orthorhombic magnesium aluminium oxide (space group Cmcm, #63), +0.5% [001] uniaxial strain / DFT (r2SCAN) / strain energy E$_{s}$ 0.247 meV atom⁻¹ / uniaxial stress (tension positive) 1.847 GPa
tetragonal Al$_{6}$As$_{5}$Sb (space group P-4m2, #115) / PET-OMAD-S (machine-learned potential) / volume per atom 23.9 A^3/atom
Cs2MgPbSe4 (space group I-42m) / DFT (r2SCAN) / electron effective mass m* 1.42 m_e
orthorhombic NbW$_{2}$Mo$_{9}$ (space group Immm, #71), biaxially strained by -1.5% in the (010) plane / hybrid DFT (HSE06) / volume per atom 15.4 A^3/atom
ReAg8 (space group I4/mmm) / AM05 / N(E) within ~0.2 eV of E$_{F}$ 0.624 states/eV per atom / spin polarisation near the Fermi level -20.82 % / largest local spin magnetic moment μ$_{spin}$ 1.819 Bohr magnetons
tetragonal gallium(III) arsenate (space group I4$_{1}$/amd, #141) / r2SCAN+D4 / harmonic average of the effective mass of holes over crystal directions 2.034 m_e
orthorhombic VRu$_{5}$ (space group Cmmm, #65), in the unit cell of VNi$_{5}$ / MACE-MPA-0 (machine-learned potential) (remark: without LO-TO splitting) / maximum zone-center phonon frequency (no LO-TO splitting) 355 cm^-1
Ga3Al2N4P (space group Cm), -2% biaxial strain in the (010) plane / DFT (r2SCAN) / volume per atom 12.0 A^3/atom
hexagonal yttrium monoantimonide (space group P6$_{3}$/mmc, #194) / DFT (PBEsol) / c$_{44}$ 52.28 GPa / Poisson's ratio ν$_{H}$ in the Hill approximation 0.285 / longitudinal sound velocity v$_{l}$ (polycrystalline) 4.261 km/s / isotropic aggregate V$_{S}$ 2.337 km/s / Debye characteristic temperature from elastic data 254.4 K
tetragonal Y$_{2}$ZnGa (space group P4/mmm, #123) / DFT (r2SCAN) / (ρλ)_ab 16.10 10⁻¹⁶ Ω m² / c-axis resistivity scaling figure of merit (ρ$_{0λ}$) 23.45 10⁻¹⁶ Ω m²
AgBS2 (space group C2/c) / r2SCAN+D3(BJ) (remark: doubtful: it relaxed to a cell whose proportions differ from the given one's by over 8%) / harmonic average of the effective mass of holes over crystal directions 0.683 m_e
tetragonal YSc$_{2}$InN$_{4}$ (space group P-42m, #111) / DFT (PBEsol) / mean electronic dielectric constant ε$_{∞}$ 6.841 / long-wavelength index of refraction (isotropic average) 2.616 / optical birefringence (extraordinary minus ordinary) 0.020
WZ indium monophosphide, -1.6% [11-20] uniaxial strain / hybrid DFT (HSE06) / computed direct band gap 1.388 eV / strain energy E$_{s}$ 2.004 meV atom⁻¹ / uniaxial stress (tension positive) -1.567 GPa; vs measured: InP (P63mc): band gap = 1.42 eV (nanostructure, 300 K, photoluminescence)
monoclinic AlSiTe$_{3}$ (space group C2/m, #12) / MVS / computed direct band gap 1.942 eV
triclinic AgAl$_{5}$ (space group P1, #1) / MACE-MPA-0 (machine-learned potential) / compression modulus 75 GPa
monoclinic Cu$_{2}$HgSnSTe$_{2}$Se (space group Cm, #8) / r2SCAN+rVV10 / volume per atom 26.1 A^3/atom
tetragonal Cu$_{2}$IrAg (space group P4/mmm, #123) / MS-B86bl / volume per atom 13.3 A^3/atom
cubic ZrSn$_{6}$ (space group Fm-3m, #225) / MACE-MPA-0 (machine-learned potential) (remark: without LO-TO splitting) / maximum zone-center phonon frequency (no LO-TO splitting) 151 cm^-1
MgZnO2 (space group R3m), -2% biaxial strain in the (0001) plane / DFT (PBEsol) / electron effective mass m* 0.25 m_e
triclinic ordered Mg$_{0.5}$Cd$_{0.5}$SiSb$_{0.5}$As$_{1.5}$ (space group P1, #1) / PET-OMAD-S (machine-learned potential) / isotropic aggregate V$_{S}$ 2.340 km/s / Debye characteristic temperature from elastic data 266.7 K
tetragonal LiYS$_{2}$ (space group I4$_{1}$/amd, #141), biaxially strained by +1.6% in the (001) plane / DFT (r2SCAN) / minimum optical phonon frequency ω$_{min}$ at the Γ point (imaginary modes negative) 106.4 cm^-1 / mean electronic dielectric constant ε$_{∞}$ 5.408 / long-wavelength index of refraction (isotropic average) 2.325 / optical birefringence (extraordinary minus ordinary) -0.028
cubic ZrRuIrAl (space group F-43m, #216) / hybrid DFT (HSE06) / computed direct band gap 0.760 eV
hexagonal BaPt (space group P6$_{3}$/mmc, #194) / r2SCAN+rVV10 / volume per atom 29.9 A^3/atom; vs measured: volume = 30.01 Å³/atom (293 K, diffraction)
CaZr2Co2 (space group I4/mmm) / DFT (PBEsol) / minimum optical phonon frequency ω$_{min}$ at the Γ point (imaginary modes negative) 118.5 cm^-1